First-principles data

Task: estimate the LDA result for WO3 (space group P4/nmm).
Answer: volume 14 Å³/atom
Experiment gives WO3 (P4/nmm) a volume of 13.83 Å³/atom (diffraction).

Task: estimate the GFN1-xTB (tight binding) result for monoclinic WMoS2Se2 (space group Pm) (+1.5% uniaxial strain along [100]).
Answer: volume 18 Å³/atom